Calculated properties

At the DFT (PBEsol) level, α-AgGaO2 [R-3m] shows a theoretical Eg (direct) of 1.84 eV. Experiment gives AgGaO2 (Pna21) a band gap of 2.19 eV (powder). At the vdW-DF-cx level, beta-GaS [P63/mmc] shows an E_f of -0.67 eV per atom. Measurements on it find a formation enthalpy of -46.4 kcal/mol (298 K, combustion calorimetry). At the DFT (LDA) level, MgCu2-type Al2La shows an isotropic modulus of rigidity of 47.3 GPa, a polycrystalline Young's modulus E of 117 GPa, a Poisson's ratio (polycrystalline average) of 0.238, a C11 of 150 GPa, a C12 of 36.8 GPa and a C13 of 36.8 GPa. In experiments on it, the C11 is 144 GPa. According to r²SCANh, RTP (RbTiO5P) has an E_f of -2.88 eV per atom. According to PBE+D3, tetragonal Sn2Pd [I4_1/acd] has an atomic volume of 21.6 Å^3/atom. Experiment gives it a volume of 21.37 Å³/atom (diffraction). According to vdW-DF2, hexagonal close-packed Os has a compressional wave velocity vp of 5.41 km s⁻¹, a transverse speed of sound of 3.19 km s⁻¹ and a characteristic Debye temperature Θ of 424 K. Experimentally, it has a longitudinal speed of sound of 5750 m/s (polycrystal, 293 K), a transverse speed of sound of 3340 m/s (hcp) and a Debye temperature of 500 K (low-temperature value). According to RPBE, tetragonal Sn2ZnK2Se6 [P4/ncc] (remark: it relaxed far from the starting structure) has an a-axis lattice constant of 8.884 angstrom and a c of 20.235 angstrom. Experiment gives it a = 8.151, c = 19.57 Å (293 K, diffraction). According to PBE0, tetragonal ZnSb2O6 [P4_2/mnm] has an E_f of -1.46 eV per atom. At the HSEsol level, monoclinic YbKSiS4 [P2_1] (remark: in its own antiferromagnetic order) shows a magnetization M of 0.00 Bohr magnetons per atom. At the BLYP level, trigonal HfCs2F6 [P-3m1] shows a theoretical Eg of 7.02 eV. At the BEEF-vdW level, monoclinic In2Li2GeSe6 [Cc] shows an a-axis lattice constant of 13.061 angstrom, a lattice parameter b of 7.611 angstrom, a c of 12.988 angstrom and an angle β between lattice vectors a and c of 109.88 °. Measurements on it find a = 12.723, b = 7.453, c = 12.67 Å (single crystal, 296 K, single-crystal diffraction, on the paper's own axes). At the r²SCANh level, wurtzite CuH shows a theoretical Eg (direct) of 2.31 eV.